DFT results

## Na2BaSrAs2 (P-4m2)
optB88-vdW results
calculated E_gap: 0.81 eV

## Cd3MgS2Se2 (Fmm2, no. 42)
r2SCAN+D3(BJ) results
calculated E_gap: 1.79 eV

## Sn5Ge4Si (I-4)
r2SCAN+SOC results
calculated E_gap: 0.00 eV

## post-aragonite strontium carbonate
revTPSS results
calculated E_gap: 4.88 eV

## cubic aluminum arsenide, +1.2% shear strain between [001] and [110]
GLLB-SC results
calculated E_gap: 2.44 eV
measured: unstrained AlAs (zinc blende, F-43m): band gap 2.2 eV (300 K)

## Rb2AsPSe6 (Imm2, no. 44)
r2SCANh+SOC results
calculated E_gap: 1.39 eV

## Co2InGe2 (C2/m)
PBEsol results
calculated E_gap: 0.00 eV

## ZnGePAs (Cc)
LDA results
calculated E_gap: 0.57 eV

## Mo2WTaN4 (P-3m1, no. 164), at 6 GPa
HSE06 results
calculated E_gap: 0.00 eV

## ordered Y2Mg0.5Zn0.5 (P4/mmm, no. 123)
HSE06 results
calculated E_gap: 0.00 eV

## Zn2Cd2STe3 (Pm, no. 6), on the lattice of Hg2Zn2STe3
HSE06 results
calculated E_gap: 0.88 eV

## CdI2-type zirconium ditelluride, +1% uniaxial strain along [11-20]
r2SCAN results
calculated E_gap: 0.00 eV

## monoclinic gallium(III) sulfide (Cc, no. 9)
HSE06 results
calculated E_gap: 2.99 eV
measured: band gap 3.2 eV

## AgSeO3 (P2_1/m, no. 11), on the lattice of AgTeO3
HSE06 results
calculated E_gap: 2.18 eV

## ZnNaKTe2 (I-4m2, no. 119)
r2SCAN results
calculated E_gap: 1.52 eV

## FeCu2Cl4 (I-42m, no. 121)
PBEsol+DMFT results
calculated E_gap: 1.92 eV

## 6H-silicon carbide, +2.4% biaxial strain in the (0001) plane
GW (G0W0@HSE06) results
calculated E_gap: 3.01 eV
measured: unstrained SiC (6H, P63mc): band gap 2.9 eV

## Rh5Mg (R32, no. 155)
LDA results
calculated E_gap: 0.00 eV

## strontium orthostannate (Cmce, no. 64), -3% biaxial strain in the (100) plane, other dimensions held
HSE06 results
calculated E_gap: 5.26 eV
measured: unstrained Sr2SnO4 (Cmce): optical gap 4.6 eV (roughly, at an unstated temperature, by optical absorption)

## nickel(II) oxide (R-3m, no. 166), -0.75% uniaxial strain along [11-20]
DD-PBE0 results
calculated E_gap: 1.64 eV
measured: unstrained NiO (R-3m): band gap 3.5 eV (4 K, optical reflectivity)

## lithium stannate (C2/c, no. 15)
HSE06 results
calculated E_gap: 4.06 eV

## TiW2CN2 (P3m1)
PBEsol+SOC results
calculated E_gap: 0.00 eV

## anti-ThCr2Si2-type BiEr2O2 (I4/mmm, no. 139)
HSEsol results
calculated E_gap: 0.00 eV

## HfZrSnC (P-6m2)
r2SCAN results
calculated E_gap: 0.00 eV